When ZnIn2Te4 (zinc indium telluride) [#82] is calculated with r2SCAN+rVV10, corrected for spin-orbit coupling, the formation enthalpy is -0.47 eV per atom.

We ran rVV10 on RhGe (rhodium germanide) [#62] and found that its average volume per atom is 16.0 A^3/atom. In the lab, it shows a volume of 15.01 Å³/atom (diffraction).

When Ba2TbNbO6 (barium terbium niobium oxide) [#87] is calculated with PBEsol, the average volume per atom is 14.9 A^3/atom. Experiment gives it a volume of 15.19 Å³/atom (diffraction).

When forsterite (Mg2SiO4) [Pnma] is calculated with revPBE, the lattice constant a is 10.430 Å, the b lattice parameter is 6.101 Å and the lattice constant c is 4.831 Å. In the lab, it shows a = 10.205, b = 5.984, c = 4.754 Å (295 K, diffraction, on the paper's own axes).

We ran HLE17 on GaTb4SbS9 [#41] (r2SCAN-optimized structure) (remark: 4f levels left out) and found that its calculated energy gap is 2.62 eV. When GaTb4SbS9 (Aea2) is measured, the band gap is 2.44 eV (orthorhombic).

When full-Heusler Ni2HfSn [Fm-3m] is calculated with r2SCAN+rVV10, the lattice constant a is 6.205 Å. Experiment gives it a = 6.24 Å (diffraction).

We ran r2SCAN+D4 on Er3Al5O12 [Ia-3d] (remark: 4f levels left out) and found that its calculated energy gap is 5.33 eV.

When rock-salt YbS [Fm-3m] is calculated with PBE+D3, the average volume per atom is 20.7 A^3/atom. In experiments on it, the volume is 22.87 Å³/atom (diffraction).

When EuIr2Si2 (europium iridium silicide) [#139] is calculated with r2SCAN+D4, the lattice constant a is 4.091 Å and the lattice constant c is 10.100 Å. Experiment gives EuIr2Si2 (I4/mmm) a = 4.084, c = 10.111 Å (300 K, synchrotron powder diffraction).

When Cu [#225] is calculated with rVV10, the average volume per atom is 12.1 A^3/atom. In the lab, it shows a volume of 11.81 Å³/atom (diffraction).

When 2H-MoSe2 is calculated with MS2, the formation enthalpy is -0.69 eV per atom. Experimentally, MoSe2 (P63/mmc) has a formation enthalpy of -234.4 kJ/mol (298 K, fluorine combustion calorimetry).

When B2 AuY is calculated with r2SCAN, corrected for spin-orbit coupling, the formation enthalpy is -0.94 eV per atom.

We ran PBE on GdFeO3 (gadolinium iron oxide) [#62] and found that its NAC-corrected ω_max at Γ is 542 1/cm.

When Nb5Ge3 [I4/mcm] is calculated with r2SCANh, the formation enthalpy is -0.59 eV per atom.

When Pb5S2I6 [C2/m] is calculated with PBE0, the calculated energy gap is 3.21 eV. Experimentally, Pb5S2I6 (C2/m) has an optical gap of 2.0 eV (single crystal, 298 K, approximate value, reflectance).

When ZrTe3O8 [#206] is calculated with r2SCAN, corrected for spin-orbit coupling, the calculated energy gap is 4.11 eV.